At the DD-r2SCANH+SOC level, CaGaH5 in P21 (+3% biaxial strain in the (001) plane, other dimensions held) shows a calculated band gap Eg of 4.38 eV.

At the MS-B86bl level, ScSe in P-6m2 shows a volume of 21.0 A^3/atom. Measurements on ScSe (Fm-3m) find a volume of 20.09 Å³/atom (diffraction).

According to LDA, MgZnO2 in R3m, #160 (+2% isotropic strain within the (0001) plane) has a volume of 11.7 A^3/atom.

According to mBEEF, MnPt4 in I4/m, #87 (remark: not the ground state) has an E_f of -0.34 eV per atom.

According to DD-RSH-CAM+SOC, zinc-blende CdTe in F-43m (-1.6% uniaxial strain along [110]) has a calculated direct band gap of 1.483 eV. Measurements on unstrained CdTe (zincblende, F-43m) find a band gap of 1.49 eV (298 K, direct).

At the HSE06 level, Pb2SnSeTe2 in C2 shows a unit-cell edge length a of 4.479 Å, a lattice constant b of 6.357 Å, a lattice parameter c of 13.58 Å, a theoretical density of 7.449 g/cm3, a mean NN distance of 3.078 Å and a mean nearest-neighbour (NN) distance of selenium for a coordination number of 6 of 3.112 Å.

At the MACE-MPA-0 (machine-learned potential) level, RbKNaAs in F-43m shows an isotropic aggregate VP of 2.952 km s⁻¹, a vt (polycrystal) of 1.375 km s⁻¹ and an elastic Debye temperature θD of 148.3 K.

At the HSE06 level, TaAu3 in Pmmn, #59 shows an E_f of 0.00 eV per atom.